DFT results

Q: What does SevenNet-l3i5 (machine-learned potential) give for iridium germanide (IrGe₄) (space group P3₁21, trigonal) (-1% uniaxial strain along [11-20])?
A: The energy relative to the unstrained cell is 0.302 meV/atom and the uniaxial stress, positive in tension is -0.537 GPa.

Task: estimate the HSE06+D3(BJ) result for W₂MoS₂Se₂Te₂ (space group P3m1, trigonal) (-3% biaxial strain in the (0001) plane).
Answer: calculated smallest direct gap 0.986 eV and median energy of the optical transitions 4.242 eV

Task: estimate the PBE+U result for manganese copper fluoride (Mn₂CuF₆) (space group P4₂/mnm, tetragonal).
Answer: net moment 1.00 μB/atom

Q: What does DFT-PBEsol give for cesium sodium lithium bromide (Cs₂NaLi₂Br₅) (space group P1, triclinic) (+3% uniaxial strain along [100], other dimensions held)?
A: The hole mass (harmonic mean over directions) is 1.829 m_e, the energy relative to the unstrained cell is 0.901 meV/atom and the uniaxial stress, positive in tension is 0.325 GPa.

Task: estimate the SCAN result for cadmium manganese sulfide (CdMnS₂) (space group Cm, monoclinic) (-0.5% biaxial strain in the (100) plane).
Answer: net moment 0.00 μB/atom

Q: What does rVV10 give for OsO₂F₄ (space group P6₁, hexagonal) (+1.5% biaxial strain in the (0001) plane, other dimensions held)?
A: The mean electron mass is 3.70 m_e.

Q: What does DFT-HSE06 give for Ta₂Nb₃Pt intermetallic (space group Cmmm, orthorhombic)?
A: The elastic Debye temperature is 286.4 K.

Q: What does r2SCAN+rVV10 give for hafnium lead selenide (Hf₅PbSe₈) (space group C2/m, monoclinic) (+1% biaxial strain in the (100) plane)?
A: The volume is 23.4 Å³/atom.

Q: What does B3PW91 give for HgZnSTe (space group R3m, rhombohedral)?
A: The calculated band gap is 0.88 eV.

Task: estimate the optPBE-vdW result for molybdenum sulfide (MoS₂) (space group R-3m, rhombohedral).
Answer: calculated band gap 0.00 eV

Q: What does r2SCAN+D3(BJ) give for gold chloride (AuCl₃) (space group P2₁/c, monoclinic) (-0.5% uniaxial strain along [100])?
A: The volume is 25.9 Å³/atom.
Experimentally, unstrained AuCl3 (P21/c) has a volume of 26.81 Å³/atom (diffraction).

Q: What does DFT-r2SCAN give for Ta₂Nb₅ intermetallic (space group I4/mmm, tetragonal) (+1% biaxial strain in the (001) plane)?
A: The lattice constant a is 3.334 Å, the lattice constant c is 22.89 Å, the density is 10.79 g/cm³, the mean distance to the nearest neighbour is 2.865 Å, the shortest distance from Nb to its first shell of neighbours is 2.863 Å and the longest distance from Nb to its first shell of neighbours is 2.870 Å.

Task: estimate the DFT-PBEsol result for NaAu₅Zn intermetallic (space group I-4m2, tetragonal) (on the lattice of SrAu5Zn).
Answer: reflectance at 589 nm 71.66 %, refractive index at 589 nm 1.794, extinction coefficient at 589 nm 4.185, refractive index at 193 nm 0.943 and extinction coefficient at 193 nm 1.402

Q: What does rVV10 give for C₅H₆N₂O₅ (space group P-1, triclinic)?
A: The longest distance from N to its first shell of neighbours is 1.044 Å.

Task: estimate the SCAN+rVV10 result for Y₆As₅S (space group C2/m, monoclinic) (remark: doubtful: it includes the strain energy of another functional's geometry).
Answer: energy of formation -1.91 eV/atom

Task: estimate the TM result for beryllium manganese oxide (BeMnO₂) (space group I-42d, tetragonal) (remark: not the ground state).
Answer: energy of formation -1.99 eV/atom